Computed values

When ordered SnS0.5Se0.5 in Amm2, no. 38 (under biaxial strain of -3% in the (001) plane, other dimensions fixed) is calculated with DFT-LDA, the strain energy is 21.15 meV per atom and the average of the two in-plane principal stresses (tension taken as positive) is -4.974 GPa. We ran DFT (PBE) on ordered Ru2Si0.5Ge0.5 in P-6m2, no. 187 and found that its formation energy is 0.0 eV/atom. When a sheet of hafnium nitride iodide (+2% in-plane biaxial strain) is calculated with optB88-vdW, the EA is 4.4 eV. When barium aluminum niobate in P4/mmm, no. 123 is calculated with DFT (PBEsol) (remark: without LO-TO splitting), the highest optical phonon frequency at Γ is 684 cm⁻¹. When ordered Sn0.25Ge0.75S0.25Se0.75 in Pm, no. 6 (uniaxial strain ∥ [001]: +3%, transverse dimensions constant) is calculated with DFT-LDA, the directional harmonic mean hole mass ⟨1/mh*⟩⁻¹ is 0.293 m_e, the strain energy is 4.400 meV per atom and the tension-positive uniaxial stress is 1.976 GPa. When BaSrZr2O6 in Amm2 (-2.4% uniaxial strain along [001]) is calculated with rigid-ion Morse (force field) (remark: doubtful), the strain energy is 6.168 meV per atom and the tension-positive uniaxial stress is -5.656 GPa. We ran GW (G0W0@PBE) on boron nitride in P-6m2, no. 187 (biaxial ε∥ = +3%, (0001) plane) and found that its calculated direct band gap is 5.566 eV. When BN (hexagonal (h-BN), P63/mmc) is measured, the smallest direct gap is 6.45 eV (film, doped, 300 K, photocurrent excitation spectroscopy). When SnMo3Se8 in Imm2, no. 44 is calculated with GFN1-xTB (tight binding), the volume is 20 Å^3/atom. When GaAl2B2N5 in R3m, no. 160 ([0001] axis strained uniaxially by -1.2%) is calculated with DFT (PBE), the average Poisson strain is 0.214 %. We ran DFT (PBEsol) on a sheet of hafnium oxide and found that its VBM depth below vacuum is 8.1 eV. When ZrSiC2 in P63mc (+1% biaxial strain in the (0001) plane) is calculated with DFT-LDA, the calculated direct band gap is 0.872 eV. We ran DFT (PBEsol) on CdScGaC2 in P-4m2, no. 115 and found that its formation energy is 0.9 eV/atom.